1. spinel zinc gallate, Rh replacing Zn, doped with 25% rhodium: HSE06 length of lattice vector a 8.393 Å, ⟨d⟩ from the doped site to its 4 NNs 2.082 Å, change in cell volume per atom 2.062 %
2. BaCaSnAsP [Cmc21]: MACE-MPA-0 (machine-learned potential) polycrystalline shear wave velocity 1.930 km s⁻¹, Debye temperature Θ_D from the average sound velocity 206.9 K
3. monoclinic Hf2S3Se5Zr2 [Pm, #6], Ti replacing Zr (next to 1 S and 5 Se), 1 of 4 replaced: rVV10 substitution energy E_sub 0.82 eV
4. monoclinic HfNTi [C2/m, #12], (001) facet, film thickness 19.4 Å: SevenNet-l3i5 (machine-learned potential) surface energy 1.13 J m-2
5. fcc iron, substitutional Co impurity, doped with 6.25% cobalt: PBEsol+DMFT highest long-lived on-site d-electron moment in the paramagnetic (PM) phase 1.631 μ_B, highest instantaneous on-site magnetic moment of the d electrons 2.344 μ_B
6. tetragonal BaHfN2 [P4/nmm, #129], P replacing N (6-fold site), 1 of 16 replaced: optB88-vdW calculated width of the largest electronic gap close to E_F 1.039 eV, calculated HOMO-LUMO gap 1.039 eV [lab value: undoped BaHfN2 (P4/nmm): band gap = 2.17 eV (polycrystal, optical absorption edge)]
7. VW2Si6 [C222], (001) surface, 19.3 Å film: LDA calculated band gap 0.00 eV
8. SnPtS2Se2 [C2/m], sheet, 2 layers: HSE06+D3 calculated band gap 1.51 eV
9. tetragonal CaOPbPo [P4/nmm, #129]: HSE06 calculated band gap 1.62 eV
10. tetragonal MnPd4 [I4/m, #87]: PBEsol (remark: not the ground state) near-Fermi-level density of states (DOS, window half-width ≈ 0.2 eV) 1.136 states/eV per atom, spin polarization around the Fermi energy 18.42 %, maximum site-projected spin moment 3.983 μ_B
11. tetragonal AuPd9Ta2 [P4/mmm, #123], neutral Pd antisite on the Ta site, 24-atom cell, chemical potentials of the pure elements: PBEsol E_form 2.21 eV
12. rhombohedral CdI2 (cadmium iodide) [R-3m, #166], two-dimensional crystal, number of layers: 3: r²SCAN+D3(BJ) calculated smallest valence-to-conduction band gap at the same k-point 2.962 eV [lab value: CdI2 (P63mc): smallest direct gap = 3.8 eV (at an unstated temperature, by optical reflectivity, on a single crystal)]
13. NiPd7Cu2 [Amm2]: PBEsol magnetic moment 0.22 Bohr magnetons per atom
14. rhombohedral BaCoF6 [R-3m, #166], neutral missing Co atom, 32 atoms/cell: r2SCAN mean radial shift ⟨Δr⟩ of the defect's first neighbours (negative if inward) 0.269 Å, maximum host-atom displacement 0.275 Å
15. trigonal Mg2O8Sb2Sr [P-3, #147]: MACE-MPA-0 (machine-learned potential) volume 17.9 Å3/atom
16. orthorhombic NiScTi [Pnma, #62], (001) facet, film thickness 11.0 Å: PBEsol surface energy 1.95 J m-2